First-principles data

Compound & Space group & Functional & Remark & Result & experiment \\
\hline
trigonal Al$_{35}$CmN$_{36}$ & P3m1 & r2SCAN & the magnetic order is undecided & largest atomic moment 6.08 μB; magnetisation 0.11 T; lead of parallel spins over the best other order 0.0 meV per magnetic atom & - \\
Bi2NiO6 & P42/mnm & HSE06 & - & largest atomic moment 1.72 μB; magnetisation 0.00 T; lead of parallel spins over the best other order -8 meV per magnetic atom & - \\
tetragonal AlCe$_{4}$O$_{16}$Si$_{3}$ & P$\bar{4}$m2 & r2SCAN & the magnetic order is undecided & largest atomic moment 0.10 μB; magnetisation 0.04 T; size of the spin polarisation at Fermi level 61 %; lead of parallel spins over the best other order 2 meV per magnetic atom & - \\
tetragonal BaIrK$_{2}$O$_{4}$ & I$\bar{4}$m2 & r2SCAN & - & largest atomic moment 1.15 μB; magnetisation 0.00 T; lead of parallel spins over the best other order -6 meV per magnetic atom & - \\
tetragonal Mn$_{2}$Ni$_{3}$Sn$_{2}$ & P$\bar{4}$m2 & r2SCAN & - & largest atomic moment 3.82 μB; magnetisation 0.92 T; size of the spin polarisation at Fermi level 5 %; lead of parallel spins over the best other order 35 meV per magnetic atom & - \\
hexagonal Hf$_{2}$Sb & P6$_{3}$/mmc & r2SCAN & the magnetic order is undecided & largest atomic moment 0.07 μB; magnetisation 0.03 T; size of the spin polarisation at Fermi level 8 %; lead of parallel spins over the best other order 1 meV per magnetic atom & - \\
Ca3BeV12O32 & P1 & HSE06 & the magnetic order is undecided & largest atomic moment 0.77 μB; magnetisation 0.04 T; lead of parallel spins over the best other order -3 meV per magnetic atom & - \\
rhombohedral AgNb$_{3}$S$_{8}$V & R3m & r²SCAN+rVV10 & the magnetic order is undecided & largest atomic moment 1.02 μB; magnetisation 0.10 T; size of the spin polarisation at Fermi level 27 %; lead of parallel spins over the best other order 0.0 meV per magnetic atom & - \\
monoclinic CuO$_{9}$Sr$_{5}$ & P2/m & r²SCAN+U+rVV10 & - & largest atomic moment 0.52 μB; magnetisation 0.00 T; lead of parallel spins over the best other order -158 meV per magnetic atom & - \\
orthorhombic Al$_{5}$Co$_{6}$Y$_{7}$ & Pmc2$_{1}$ & r2SCAN & - & largest atomic moment 1.44 μB; magnetisation 0.00 T; size of the spin polarisation at Fermi level 0.00 % & - \\
tetragonal BiHf$_{2}$ & I4/mmm & r2SCAN & the magnetic order is undecided & largest atomic moment 0.13 μB; magnetisation 0.07 T; size of the spin polarisation at Fermi level 20 %; lead of parallel spins over the best other order 3 meV per magnetic atom & - \\
tetragonal CuFeGe$_{2}$O$_{12}$Sr$_{4}$ & P4/mmm & r2SCAN & the magnetic order is undecided & largest atomic moment 2.49 μB; magnetisation 0.00 T & - \\
Nb3Mn2Si3 & Cmcm & r2SCAN & - & largest atomic moment 2.48 μB; magnetisation 0.00 T; size of the spin polarisation at Fermi level 0.00 %; lead of parallel spins over the best other order -14 meV per magnetic atom & - \\
AgTa2F12 & P-1 & r²SCAN+rVV10 & the magnetic order is undecided & largest atomic moment 0.62 μB; magnetisation 0.06 T & - \\
BiCrO3 & R3c & r2SCAN & - & largest atomic moment 2.36 μB; magnetisation 0.00 T; lead of parallel spins over the best other order -24 meV per magnetic atom & BiCrO3 (C2/c): saturation moment per atom = 0.01 μB (in a saturating field, approximate weak net moment of antiferromagnet, below 120 K); BiCrO3 (monoclinic distorted perovskite, C2/c): ordered moment = 2.55 μB (powder, for Cr, neutron diffraction) \\
tetragonal Ni$_{9}$Pt & P4/mmm & r2SCAN & - & largest atomic moment 0.87 μB; magnetisation 0.74 T; size of the spin polarisation at Fermi level 76 %; lead of parallel spins over the best other order 5 meV per magnetic atom & - \\
orthorhombic Al$_{9}$Mn$_{3}$Sc$_{2}$ & Cmcm & r2SCAN & - & largest atomic moment 2.90 μB; magnetisation 0.40 T; size of the spin polarisation at Fermi level 77 %; lead of parallel spins over the best other order 41 meV per magnetic atom & - \\
NaGe30MoTe32 & R3m & r²SCAN+rVV10 & the magnetic order is undecided & largest atomic moment 2.20 μB; magnetisation 0.02 T; lead of parallel spins over the best other order 1 meV per magnetic atom & - \\
trigonal Mn$_{2}$O$_{6}$Sn & P$\bar{3}$1m & r2SCAN & - & largest atomic moment 2.43 μB; magnetisation 0.00 T; lead of parallel spins over the best other order -5 meV per magnetic atom & - \\
hexagonal EuTl$_{3}$ & P6$_{3}$/mmc & r2SCAN & - & largest atomic moment 6.90 μB; magnetisation 0.00 T; size of the spin polarisation at Fermi level 0.00 %; lead of parallel spins over the best other order -14 meV per magnetic atom & - \\
trigonal Ga$_{2}$Mn$_{2}$S$_{5}$ & P$\bar{3}$m1 & r2SCAN & - & largest atomic moment 4.27 μB; magnetisation 0.00 T; lead of parallel spins over the best other order -57 meV per magnetic atom & - \\
triclinic CuGa$_{2}$NaNi$_{4}$O$_{24}$Sr$_{4}$Te$_{4}$ & P$\bar{1}$ & r²SCAN+U & the magnetic order is undecided & largest atomic moment 1.69 μB; magnetisation 0.00 T; size of the spin polarisation at Fermi level 0.00 %; lead of parallel spins over the best other order -4 meV per magnetic atom & - \\
Co4Ru2OsGa5 & P4/mmm & r2SCAN & - & largest atomic moment 1.10 μB; magnetisation 0.01 T; size of the spin polarisation at Fermi level 14 % & - \\
cubic Ba$_{4}$Te$_{3}$ & I$\bar{4}$3d & r²SCAN+rVV10 & - & largest atomic moment 0.15 μB; magnetisation 0.08 T; size of the spin polarisation at Fermi level 77 %; lead of parallel spins over the best other order 14 meV per magnetic atom & - \\
orthorhombic CoNi$_{2}$Ta & Amm2 & r2SCAN & - & largest atomic moment 0.67 μB; magnetisation 0.00 T; size of the spin polarisation at Fermi level 0.00 %; lead of parallel spins over the best other order -7 meV per magnetic atom & - \\
tetragonal Ir$_{4}$Mn$_{5}$PdRh & I4mm & r2SCAN & - & largest atomic moment 3.81 μB; magnetisation 0.00 T; size of the spin polarisation at Fermi level 0.00 %; lead of parallel spins over the best other order -194 meV per magnetic atom & - \\
CuZnVO4 & Imma & r²SCAN+U & the magnetic order is undecided & largest atomic moment 0.80 μB; magnetisation 0.00 T; lead of parallel spins over the best other order -15 meV per magnetic atom & - \\
orthorhombic K$_{3}$S$_{4}$W & Pnma & r2SCAN & - & largest atomic moment 0.44 μB; magnetisation 0.00 T; lead of parallel spins over the best other order -2 meV per magnetic atom & - \\
orthorhombic dicalcium cuprate (Ca$_{2}$CuO$_{3}$) & Immm & r2SCAN & - & largest atomic moment 0.48 μB; magnetisation 0.00 T; lead of parallel spins over the best other order -84.5 meV per magnetic atom & ordered moment = 0.09 μB (quasi one-dimensional corner-sharing Cu-O chain structure, single crystal, for Cu, zero-field muon spin relaxation) \\
orthorhombic AlCaCrO$_{4}$ & Pnma & r2SCAN & - & largest atomic moment 2.39 μB; lead of parallel spins over the best other order -32 meV per magnetic atom & - \\
orthorhombic AsCuMnO$_{4}$ & Cmcm & r²SCAN+U & - & largest atomic moment 4.27 μB; magnetisation 0.00 T; lead of parallel spins over the best other order -12.1 meV per magnetic atom & - \\
monoclinic Al$_{3}$CrO$_{6}$ & P2$_{1}$/m & r²SCAN+U & - & largest atomic moment 2.41 μB; magnetisation 0.00 T; lead of parallel spins over the best other order -10 meV per magnetic atom & - \\